Simulation summary

Q: What does SevenNet-l3i5 (machine-learned potential) give for HfZr2TaMo2 intermetallic [Imm2, No. 44] (-1.5% biaxial strain in the (001) plane)?
A: The cell volume per atom is 19.4 Å3/atom.

Q: What does PBE give for CdSnSbBi [R3m, No. 160]?
A: The formation energy from the elements is 0.12 eV/atom.

Task: estimate the PET-OMat-S (machine-learned potential) result for NbWB4 [P-6m2] (remark: without LO-TO splitting).
Answer: highest optical phonon frequency at Γ 883 1/cm

Q: What does PBE give for Ni5AuZn6 intermetallic [Pmmm, No. 47] (+3% biaxial strain in the (100) plane, other dimensions held)?
A: The N(E) within ~0.4 eV of EF is 0.417 states/eV per atom, the E_strain is 20.13 meV per atom and the average of the two in-plane principal stresses (tension taken as positive) is 7.656 GPa.

Task: estimate the MACE-MPA-0 (machine-learned potential) result for tetragonal ZrSrO3 (-1% uniaxial strain along [110]).
Answer: E_strain 1.022 meV per atom and uniaxial stress (tension positive) -2.281 GPa

Q: What does LDA give for fcc Cu?
A: The cell volume per atom is 11.0 Å3/atom.
Measurements on it find a volume of 11.81 Å³/atom (diffraction).

Task: estimate the HSE06 result for PtAs2 (platinum arsenide) [C2/c, No. 15] (on the lattice of NiAs2).
Answer: theoretical minimum direct band gap 1.133 eV

Q: What does MACE-MPA-0 (machine-learned potential) give for Na4MgAu intermetallic [I422, No. 97]?
A: The B0 is 16 GPa.